DFT results

Task: estimate the LDA result for PuIn2 [#227].
Answer: spin polarisation near the Fermi level 83.21 %, shear modulus (Hill average) 26.68 GPa, Young's modulus (Hill average) 71.23 GPa, elastic constant C11 119.2 GPa, elastic constant C12 48.46 GPa and elastic constant C44 22.06 GPa

Q: What does PET-OMAD-S+D3(BJ) (machine-learned potential) give for rhombohedral S [#148] (P = 1.5 GPa)?
A: The volume is 18.8 Å³/atom.
In the lab, S (R-3) at ambient pressure shows a volume of 23.56 Å³/atom (183 K, diffraction).

Q: What does GGA-PBEsol give for Mo3AsP2 [R32] (R32 order with 42% unlike pairs)?
A: The formation energy is -0.60 eV/atom.

Task: estimate the PBEsol+DMFT result for CrSn2 [P6222].
Answer: largest lasting moment of a d shell in the paramagnet 3.290 μB and largest instantaneous moment of a d shell 3.599 μB

Q: What does r²SCAN give for CoPdNi [Imm2]?
A: The magnetic moment is 1.01 μB/atom.

Q: What does GGA-PBEsol give for AgAuCdSiSe4 [I-4]?
A: The volume is 24.9 Å³/atom.

Task: estimate the MACE-MPA-0 (machine-learned potential) result for Pb2HgS3 [#71].
Answer: formation energy -0.33 eV/atom

Task: estimate the r²SCAN+D3(BJ) result for C10H7Cl2NO3S [#2].
Answer: electron effective mass 5.76 m_e

Q: What does optPBE-vdW give for LaNiO2 [P4/mmm] (+0.8% uniaxial strain along [001])?
A: The density of states within about 0.2 eV of the Fermi level is 0.321 states/eV per atom, the mean Fermi velocity is 4.635 10⁵ m/s, the spin polarisation near the Fermi level is -13.25 % and the largest spin moment on one atom is 0.145 μB.

Q: What does HSE12 give for Rh2GeAs [#26]?
A: The volume is 15.0 Å³/atom.

Q: What does PET-OMat-S (machine-learned potential) give for Sr2GeTe4 [#11]?
A: The volume is 36.2 Å³/atom.

Task: estimate the PET-OMat-S (machine-learned potential) result for Cu2GeSe3 [Cc] (+1% uniaxial strain along [100]).
Answer: volume 22.4 Å³/atom
Experiment gives unstrained Cu2GeSe3 (Cc) a volume of 21.48 Å³/atom (293 K, diffraction).

Task: estimate the rev-vdW-DF2 result for orthorhombic GeS.
Answer: formation energy -0.40 eV/atom
Experimentally, GeS (Pnma) has a formation enthalpy of -69 kJ/mol (orthorhombic).

Q: What does optPBE-vdW give for BaIrRhO6 [#149] (P = 4 GPa)?
A: The volume is 14.5 Å³/atom.

Task: estimate the HSE result for CuPTe3 [#136].
Answer: calculated band gap 0.00 eV

Q: What does GLLB-SC give for BiTlF6 [#225] ([001] axis strained uniaxially by +2.4%) (remark: doubtful: the differences between the cells may be largely numerical noise or rounding)?
A: The electron effective mass is 0.51 m_e.

Q: What does r²SCAN give for RuNi5Si6 [#25]?
A: The lowest optical phonon at the zone centre (negative if imaginary) is 87.69 cm⁻¹.

Task: estimate the PET-OMat-S (machine-learned potential) result for Ge3Si2C [Cm] (+2% biaxial strain in the (001) plane, other dimensions held).
Answer: energy relative to the unstrained cell 9.359 meV/atom and mean in-plane stress, positive in tension 4.051 GPa

Q: What does HSE give for La6HfSc2 [C2/m] (C2/m order with 67% unlike pairs) (remark: doubtful: it includes the strain energy of another functional's geometry)?
A: The formation energy is 0.17 eV/atom.

Q: What does r²SCAN give for ordered Ba0.75Ca0.25Se [#123]?
A: The elastic constant C13 is 14.91 GPa, the elastic constant C33 is 93.20 GPa, the elastic constant C44 is 17.75 GPa, the Poisson's ratio (Hill average) is 0.251, the longitudinal speed of sound in a polycrystal is 3.973 km/s and the transverse speed of sound in a polycrystal is 2.291 km/s.

Task: estimate the r²SCAN result for BaPtTeSe6 [#149] (remark: doubtful: the gap is so narrow that the bands may be crossed or inverted).
Answer: calculated band gap 0.02 eV

Task: estimate the HSE12 result for Pt3Ni2 [P-1] (no spin).
Answer: density of states within about 0.2 eV of the Fermi level 0.640 states/eV per atom

Task: estimate the OFR2 result for ordered GaAs0.375Sb0.625 [#160] (using the In8As3Sb5 cell parameters).
Answer: density of states within about 0.4 eV of the Fermi level 0.108 states/eV per atom

Q: What does r²SCAN give for FeAlSi2 [#63] ([001] axis strained uniaxially by +1.5%)?
A: The volume is 12.9 Å³/atom.

Q: What does LDA give for Mo4Ir3Ni3 [#156]?
A: The magnetic moment is 0.02 μB/atom.

Task: estimate the r²SCAN result for La5Ag4Sn [#123] (using the La5Ag4Al cell parameters).
Answer: density of states within about 0.2 eV of the Fermi level 0.934 states/eV per atom

Q: What does r²SCAN give for NbMoRuCo [#216] ([111] axis strained uniaxially by -2.4%) (remark: doubtful)?
A: The energy relative to the unstrained cell is 8.305 meV/atom and the uniaxial stress, positive in tension is -7.687 GPa.

Task: estimate the GGA-PBEsol result for InMnGaH6 [#149].
Answer: mean distance to the nearest neighbour 1.738 Å and lattice constant a 4.321 Å

Task: estimate the r²SCAN result for In4GeS3 [#139].
Answer: lattice constant a 5.622 Å, lattice constant c 11.20 Å, density 5.891 g/cm³, mean distance to the nearest neighbour 2.792 Å, shortest distance from S to its first shell of neighbours 2.801 Å and longest distance from S to its first shell of neighbours 2.828 Å

Task: estimate the GGA-PBEsol result for FeCo4Pt6Mn [#25].
Answer: magnetic moment 1.32 μB/atom

Q: What does PBEsol+D3(BJ) give for Au3AsS4 [#31] (remark: doubtful: the gap is so narrow that the bands may be inverted)?
A: The hole mass (harmonic mean over directions) is 0.383 m_e.

Task: estimate the HSE result for Li8Ge [I4/mmm].
Answer: calculated band gap 0.00 eV